DFT results

ZrTi2Pd5 (space group P4mm) by DFT (r2SCAN) => volume 16.1 Å³ per atom
C2FeLu (space group P4/nmm) by DFT-PBEsol => volume 10.5 Å³ per atom
Cd3MnS3Se (space group P4/mmm) by vdW-DF2 (remark: not the ground state) => volume 22.6 Å³ per atom
Au2CdS4Sn (space group I-42m) by SevenNet-0 (machine-learned potential) (remark: doubtful: it relaxed to a cell whose proportions differ from the given one's by over 8%) => volume 25.4 Å³ per atom
Al5CoRh2W2 (space group P1), atomic ordering with Cm symmetry by DFT (r2SCAN) => volume 13.8 Å³ per atom
Ca2Ti2As2OCl2 (space group I4/mmm), +0.75% biaxial strain in the (001) plane by PET-OMat-S (machine-learned potential) => volume 19.7 Å³ per atom
CCrFe2Sn (space group P4/mmm), biaxially strained by -1% in the (001) plane by DFT-PBEsol => volume 11.2 Å³ per atom
CuGaZr (space group P6_3/mmc) by hybrid DFT (HSE06) => volume 16.7 Å³ per atom
D019 MoCo3 (space group P63/mmc) by EAM (force field) => volume 12.2 Å³ per atom [experiment: volume 11.69 Å³/atom (diffraction)]
Au3F3O3Te (space group R3) by r2SCAN-L => volume 16.3 Å³ per atom
CaTiCl6 (space group R-3m) by hybrid DFT (HSE06) => volume 38.2 Å³ per atom
TiNi2Zn (space group P4/mmm) by hybrid DFT (HSE06) => volume 12.6 Å³ per atom
AgAlCo3 (space group R3m) by BEEF-vdW => volume 13.2 Å³ per atom
Cu2InAlO4 (space group P2/m), at 4.5 GPa by MACE-MPA-0 (machine-learned potential) => volume 11.9 Å³ per atom
Ag2PdO2 (space group Immm), -1% biaxial strain in the (010) plane by DFT (r2SCAN) => volume 13.5 Å³ per atom [experiment: unstrained Ag2PdO2 (Immm): volume 13.56 Å³/atom (diffraction)]
CrF6Pt (space group P-1) by SevenNet-0 (machine-learned potential) (remark: doubtful) => volume 13.1 Å³ per atom
AuCu3Zn (space group C2/c) by DFT (r2SCAN) => volume 13.2 Å³ per atom
C4H6I2N2Zn (space group Cmcm), under an applied pressure of 8 GPa by r2SCAN+D3(BJ) => volume 12.2 Å³ per atom [experiment: C4H6I2N2Zn (Cmcm) at ambient pressure: volume 17.37 Å³/atom (220 K, diffraction)]
B2CaS4 (space group I4/m) by DFT (r2SCAN) => volume 18.7 Å³ per atom
Nb2Se5 (space group Pmmn) by rVV10 => volume 32.5 Å³ per atom
Ta2Se8ICl (space group P1) by r2SCAN+D3(BJ) => volume 25.7 Å³ per atom
OSb4Sc5 (space group Immm) by DFT (r2SCAN) => volume 22.5 Å³ per atom
I2SSr2 (space group R-3m) by BEEF-vdW => volume 39.9 Å³ per atom
Cd3Hg2Te6Zn (space group Cm) by PET-MAD-S 1.6 (machine-learned potential) => volume 34.1 Å³ per atom